First-principles data

With HSE, we obtain for Au6Nb2Ta (R-3m) a formation energy of -0.11 eV per atom.

With GGA-PBEsol, we obtain for InTi4GeN2 (P-6m2) a volume of 13.2 Å³ per atom.

With HSE, we obtain for NiAs-type NbS (biaxial ε_∥ = +1.5%, (10-10) plane) (remark: without LO-TO splitting) a highest zone-center phonon of 380 cm⁻¹.

Calculations on SnK2Se3 (P-1) (biaxial ε_∥ = -1.5%, (001) plane) with HSE yield a computed band gap of 2.64 eV.

Calculations on InTlThF6 (P-6) (biaxial ε_∥ = +1.5%, (0001) plane) with r²SCAN yield a computed smallest direct gap of 2.820 eV.

Calculations on CdMgTe2 (P-4m2) (biaxial ε_∥ = -1.5%, (001) plane) with PBEsol0 yield a computed smallest direct gap of 2.844 eV.

With r2SCAN+SOC, we obtain for V3NbTa (Cm) (under an applied pressure of 12 GPa) a volume of 14.4 Å³ per atom.

Calculations on WPbCaO6 (P312) (lattice parameters set to SrPbWO6 values) with r²SCAN yield a computed smallest direct gap of 1.985 eV.

With r2SCAN+D3(BJ)-ATM, we obtain for CsHS (P21/m) a lowest optical phonon at the zone centre (negative if imaginary) of 20.15 cm⁻¹, a mean electronic relative permittivity of 2.735 and a long-wavelength refractive index (mean over directions) of 1.654.

With GGA-PBEsol, we obtain for Sc3In3Sn2GeAl3 (P-1) a longitudinal speed of sound in a polycrystal of 4.466 km/s, a transverse speed of sound in a polycrystal of 2.337 km/s and an elastic Debye temperature of 285.8 K.

Calculations on Zn4HgTe5 (I-4m2) (under +1.2% shear between [100] and [001]) with PET-OMat-S (machine-learned potential) (remark: without LO-TO splitting) yield a highest zone-center phonon of 185 cm⁻¹.

Calculations on BeTe (F-43m) (-1% uniaxial strain along [001]) with SCAN yield an energy relative to the unstrained cell of 0.609 meV/atom and a uniaxial stress, positive in tension of -0.805 GPa.

With r2SCAN+D3(BJ)-ATM, we obtain for K2TeI6 (Fm-3m) an electron effective mass of 0.26 electron masses.

With PET-OMat-S (machine-learned potential), we obtain for WPtRh (P4/nmm) a bulk modulus of 244 GPa.

Calculations on In2GaAlS4 (I-4) with PET-MAD-S 1.6 (machine-learned potential) yield a lowest optical phonon at the zone centre (negative if imaginary) of 31.47 cm⁻¹.

With GGA-PBEsol, we obtain for BiSnInAg3 (R3) (remark: doubtful) a density of states within about 0.2 eV of the Fermi level of 0.307 states/eV per atom.

Calculations on BiSb3O8 (C2) (biaxial ε_∥ = +2%, (001) plane) with r²SCAN yield a lowest optical phonon at the zone centre (negative if imaginary) of 54.74 cm⁻¹, a mean electronic relative permittivity of 4.909 and a long-wavelength refractive index (mean over directions) of 2.216.

Calculations on CdNiC2O6 (R-3) (+2% biaxial strain in the (0001) plane, other dimensions held) with TASK yield a largest spin moment on one atom of 1.756 μB.

Calculations on Ti2TaPd (P4/mmm) with r²SCAN yield a density of states within about 0.2 eV of the Fermi level of 0.807 states/eV per atom, a mean Fermi velocity of 4.142 10⁵ m/s, a Drude plasma energy (mean over directions) of 5.285 eV, a Drude plasma energy (in the basal plane) of 5.916 eV, a Drude plasma energy (along c) of 3.713 eV and a resistivity times mean free path, ρλ (mean over directions) of 8.518 10⁻¹⁶ Ω m².

With PET-OMAD-S (machine-learned potential), we obtain for In2Ti5Hf (Cmmm) a formation energy of -0.15 eV per atom.

With GGA-PBEsol, we obtain for Mg4K2Cs2SbAs3 (I4mm) (biaxial ε_∥ = +1.5%, (001) plane) a volume of 30.5 Å³ per atom.

With LDA, we obtain for WTa5 (P-3m1) a volume of 16.7 Å³ per atom.

Calculations on MnP-type PtGe (Pnma) with GGA-PBEsol yield a lattice constant a of 5.733 Å, a lattice constant b of 3.706 Å, a lattice constant c of 6.091 Å, a density of 13.74 g/cm³, a mean distance to the nearest neighbour of 2.484 Å and a mean distance from Ge to its 6 nearest neighbours of 2.582 Å. As measured, it has a = 5.75, b = 3.72, c = 6.11 Å (powder, X-ray diffraction, on the paper's own axes).

Calculations on NiIrMo2 (Pmmm) with HSE yield a density of states within about 0.4 eV of the Fermi level of 0.509 states/eV per atom.